Computed values

Formula, Space group, System, Theory, Remark, Result, experimental value
ordered Ga0.4Al0.6P0.4As0.6, R3m, -, GFN1-xTB (tight binding), -, bulk modulus 65 GPa, -
In3N2As, P3m1, -, AM05, -, density of states within about 0.2 eV of the Fermi level 0.154 states/eV per atom, -
CaSe2, I4/mcm, -, WC, -, calculated band gap 0.34 eV, -
ordered RbCuS0.5Se0.5, Amm2, -, DFT-PBEsol, -, volume 30.7 Å³ per atom, -
scheelite yttrium orthoniobate, -, -, optB86b-vdW, -, calculated band gap 3.89 eV, "YNbO4 (monoclinic fergusonite, C2/c): band gap = 4.55 eV (powder, UV-vis diffuse reflectance)"
Mg3HgO4, C2/m, -, RPA@r2SCAN, -, formation energy -2.25 eV per atom, -
Au3SF2, Immm, -, rVV10, -, density of states within about 0.2 eV of the Fermi level 0.268 states/eV per atom, -
ordered ZnSn0.5Si0.5N2, I-4, -, MACE-MPA-0 (machine-learned potential), -, elastic constant C44 117.8 GPa; Poisson's ratio (Hill average) 0.273; longitudinal speed of sound in a polycrystal 6.705 km/s; transverse speed of sound in a polycrystal 3.746 km/s; elastic Debye temperature 538.7 K, -
ordered In0.5Al0.5P0.5Sb0.5, Pmm2, -2% biaxial strain in the (001) plane, DFT (LDA), -, "energy relative to the unstrained cell 6.142 meV/atom; mean in-plane stress, positive in tension -1.903 GPa", -
CuAu2AsTe4, I-42m, -, DFT-PBEsol, -, elastic constant C33 70.37 GPa; elastic constant C44 20.53 GPa; Poisson's ratio (Hill average) 0.399; longitudinal speed of sound in a polycrystal 3.212 km/s; transverse speed of sound in a polycrystal 1.316 km/s; elastic Debye temperature 144.9 K, -
Mn2CoGa, F-43m, +3.6% biaxial strain in the (001) plane, DFT-PBEsol, doubtful; without LO-TO splitting, highest zone-center phonon 278 cm⁻¹, -
FeCoSn4, I422, -, PBEsol+DMFT, -, largest lasting moment of a d shell in the paramagnet 1.374 μB; largest instantaneous moment of a d shell 2.102 μB; mass enhancement of the quasiparticles 2.624, -